DFT results

At the r2SCAN+rVV10 level, MgPd<sub>3</sub>In<sub>4</sub> (Im-3m) shows a bulk modulus B of 109 GPa.
According to r2SCAN, V12Al3C8 (P63/mcm) has a bulk modulus B of 212 GPa.
At the r2SCAN level, Li3Ti4SbO12 (R3) shows a bulk modulus B of 160 GPa.
According to r2SCAN, CsTlZrTe<sub>2</sub>Se (P2<sub>1</sub>/c) has a bulk modulus B of 12 GPa.
At the r2SCAN level, Sr<sub>3</sub>In<sub>4</sub>Ga<sub>2</sub>As<sub>6</sub> (P6<sub>3</sub>mc) shows a bulk modulus B of 52 GPa.
At the r2SCAN+U level, alpha-Cu<sub>3</sub>V<sub>2</sub>O<sub>8</sub> shows a bulk modulus B of 78 GPa. Measurements on it find a bulk modulus of 52 GPa (high-pressure synchrotron X-ray diffraction).
According to r2SCAN, RbSrBiO<sub>3</sub> (P2<sub>1</sub>3) has a bulk modulus B of 30 GPa.
According to r2SCAN+U+rVV10, KFeSiO<sub>4</sub> (P2<sub>1</sub>) has a bulk modulus B of 48 GPa.
According to r2SCAN+rVV10, Au<sub>3</sub>AsS<sub>3</sub> (P-3m1) has a bulk modulus B of 18 GPa.
At the r2SCAN level, sinoite (Si<sub>2</sub>ON<sub>2</sub>) shows a bulk modulus B of 136 GPa.
According to r2SCAN+U, RbKNi<sub>4</sub>Co<sub>2</sub>O<sub>12</sub> (C2/m) has a bulk modulus B of 76 GPa.
At the r2SCAN level, FeWN<sub>2</sub> (P6<sub>3</sub>/mmc) shows a bulk modulus B of 296 GPa.
According to r2SCAN, VCoAlB<sub>6</sub> (Pbam) has a bulk modulus B of 188 GPa.
At the PBEsol level, Li<sub>3</sub>PtGe<sub>3</sub> (P-4m2) shows a bulk modulus B of 70 GPa.
According to r2SCAN, KBaYS<sub>3</sub> (C2/m) has a bulk modulus B of 47 GPa.
At the r2SCAN+rVV10 level, ZrNiAl<sub>2</sub> (Cmcm) shows a bulk modulus B of 141 GPa.
According to r2SCAN+rVV10, Sn<sub>2</sub>O<sub>3</sub> (R-3) has a bulk modulus B of 40 GPa.
According to r2SCAN, RhSbSe (Pmn2<sub>1</sub>) has a bulk modulus B of 119 GPa.
According to r2SCAN+rVV10, Li<sub>2</sub>Mg<sub>2</sub>GaAlN<sub>4</sub> (P2<sub>1</sub>) has a bulk modulus B of 116 GPa.
At the r2SCAN level, Co20Si3B6 (Fm-3m) shows a bulk modulus B of 242 GPa.
According to r2SCAN, Tl<sub>2</sub>AgAl<sub>3</sub>Si<sub>3</sub>O<sub>12</sub> (Cc) has a bulk modulus B of 29 GPa.
According to r2SCAN, SiC (P-3m1) has a bulk modulus B of 221 GPa. As measured, SiC (phase not stated) has a bulk modulus of 221 GPa.
According to r2SCAN, Li<sub>4</sub>Al<sub>8</sub>Nb<sub>3</sub>VN<sub>16</sub> (P2<sub>1</sub>) has a bulk modulus B of 143 GPa.
According to PBEsol, ScIr2Al (Fm-3m) has a bulk modulus B of 214 GPa.
According to r2SCAN, VW<sub>4</sub>Mo<sub>4</sub> (Fmmm) has a bulk modulus B of 287 GPa.
At the r2SCAN level, Pt<sub>3</sub>SnO<sub>8</sub> (P2/m) shows a bulk modulus B of 126 GPa.
According to r2SCAN, Sb<sub>2</sub>P<sub>3</sub>N<sub>7</sub> (C2/c) has a bulk modulus B of 125 GPa.
At the r2SCAN level, Fe4Ni3Cu (I4/mmm) shows a bulk modulus B of 189 GPa.
At the r2SCAN+U level, RbCuO2 (Cmcm) shows a bulk modulus B of 38 GPa.
At the r2SCAN level, Ca<sub>2</sub>NiO<sub>4</sub> (Pbam) shows a bulk modulus B of 125 GPa.
At the r2SCAN level, LaRu<sub>2</sub>RhB<sub>2</sub> (Pmma) shows a bulk modulus B of 218 GPa.
At the PBEsol level, K<sub>2</sub>Li<sub>2</sub>Cu<sub>3</sub>Ge<sub>2</sub>C<sub>6</sub> (P-3m1) shows a bulk modulus B of 70 GPa.